{"formula": "Bi₂S₃ (bismuth(III) sulfide)", "case": "2D form", "xc": "r²SCAN+D4", "VBM depth below vacuum [eV]": 6.6}
{"formula": "HfSi₂C₃", "sg": "#186", "xc": "GGA-PBEsol", "formation enthalpy [eV per atom]": -0.1}
{"formula": "Sn₂Ge₂SSe₂Te", "sg": "#6", "case": "4 + 4 superlattice", "xc": "rev-vdW-DF2", "formation enthalpy [eV per atom]": -0.3}
{"formula": "AlInGa₄P₆", "sg": "#156", "case": "1 + 1 superlattice", "xc": "GGA-PBE", "calculated VBM–CBM gap [eV]": 1.3}
{"formula": "Th2P2SeS", "sg": "P4mm", "case": "1 + 1 superlattice", "xc": "MACE-MPA-0 (machine-learned potential)", "volume [Å^3/atom]": 22}
{"formula": "Al₂Ga₂P₃As", "sg": "#6", "case": "2 + 2 superlattice", "xc": "mBJ", "harmonic average of the effective mass of holes over crystal directions [m0]": 0.311}
{"formula": "BiSbSeTe₂", "case": "2D form, two layers, turned 180°, Te over Sb", "xc": "SevenNet-l3i5+D3(BJ) (machine-learned potential)", "interlayer binding energy of the bilayer [J/m^2]": 0.378}
{"formula": "Mo₆AlIr", "sg": "#115", "case": "2 + 2 superlattice", "xc": "PET-MAD-S 1.6 (machine-learned potential)", "volume [Å^3/atom]": 15}
{"formula": "HfZrTi₂N₂", "sg": "#4", "case": "2 + 2 superlattice", "xc": "vdW-DF-cx", "volume [Å^3/atom]": 14}
{"formula": "CsVI₃", "sg": "#194", "lab value": "ordered moment 1.64 μB (for V, neutron diffraction)", "xc": "GGA-PBEsol", "largest on-site spin moment [μ_B]": 2.475}
{"formula": "Mg₂TeSe", "sg": "#129", "case": "2 + 2 superlattice", "xc": "HSE06@PBE", "calculated VBM–CBM gap [eV]": 1.6}
{"formula": "Zr₂TaNbC₂N₂", "sg": "#6", "case": "1 + 1 superlattice", "xc": "GGA-PBEsol", "density ρ [g cm⁻³]": 9.205, "nearest-neighbor distance averaged over all atoms [Å]": 2.224, "lattice parameter a [Å]": 5.515, "unit-cell edge length b [Å]": 3.184, "lattice parameter c [Å]": 5.535, "β angle of the conventional unit cell [degrees]": 109.4}